Computed values

Ga1 O6 Ti1 V1 in P4_2nm by r²SCAN => calculated band gap 1.31 eV
Li2TlPuCl8 in Cmmm by HSE => calculated band gap 1.83 eV
C5H8O3S in P-1 by r2SCAN+rVV10 => calculated band gap 4.10 eV
C16H10CdN4O4S2 in P-1 by r2SCAN+rVV10 => calculated band gap 2.99 eV
Ho1 S4 Tb1 Tl2 in P2/m by HSE (remark: 4f levels left out) => calculated band gap 2.01 eV
Cs2HgS2 in Pbam by r2SCAN+rVV10 => calculated band gap 2.60 eV
UNi4P2 in P42/mnm by HSE => calculated band gap 0.00 eV
ScMgPdAl in F-43m by r²SCAN => calculated band gap 0.00 eV
Li1 Pa1 Rb1 Te4 in P2_1/m by HSE => calculated band gap 0.00 eV
Ba1 La1 Li1 S3 in Pnma by HSE => calculated band gap 2.70 eV
Eu1 Ge1 Se4 Sr1 in Ama2 by r2SCAN+rVV10 => calculated band gap 0.15 eV
B1 Na1 Ra1 S3 in C2/m by HSE => calculated band gap 3.41 eV
Ba1 Mg3 Sn2 in C2/m by HSE => calculated band gap 0.00 eV
MnIn2OsO8 in Cmmm by r2SCAN+U => calculated band gap 0.09 eV
NaCoPO4 in P21/c by HSE => calculated band gap 5.05 eV
Ba1 O8 Si2 U1 in Cmcm by HSE => calculated band gap 4.62 eV
Mn1 Rh3 Zn4 in P4/mmm by r²SCAN => calculated band gap 0.00 eV
Cl6 Li1 Mg1 Mo1 in P-31c by r2SCAN+U => calculated band gap 3.76 eV
Cu6 Fe1 Se8 Ti1 in P-42m by HSE => calculated band gap 0.00 eV
LaSF (lanthanum sulfofluoride) in P6_3/mmc by HSE => calculated band gap 3.91 eV [observed: LaSF (P4/nmm): band gap 2.71 eV (powder, diffuse reflectance)]
C16H8Cl2Cu2N4O2 in P-1 by HSE => calculated band gap 0.81 eV
Au4 Ga2 Sc3 in C2/m by r²SCAN => calculated band gap 0.00 eV
Au1 Br6 Os1 in C2/m by HSE => calculated band gap 1.27 eV
At1 Cs1 O8 P2 in C2/m by HSE => calculated band gap 4.43 eV
Ta2Mn3Al in P63/mmc by r²SCAN => calculated band gap 0.00 eV
NaCl-type sodium iodide by HSE => calculated band gap 4.78 eV [observed: optical gap 5.6 eV (lowest absorption peak)]
Ac1 I1 Te1 in Pmmn by HSE => calculated band gap 2.82 eV
Br1 I3 Li2 Zn1 in Pmn2_1 by r2SCAN+rVV10 => calculated band gap 4.04 eV
Br1 Er1 O4 W1 in P-1 by HSE (remark: 4f levels left out) => calculated band gap 3.69 eV
Bi2 Na1 O6 Os1 in R3 by r²SCAN => calculated band gap 1.06 eV
As3 Ba1 Sr1 in Cmmm by HSE => calculated band gap 0.00 eV
KAgBeCl4 in P21/m by r2SCAN+rVV10 => calculated band gap 4.07 eV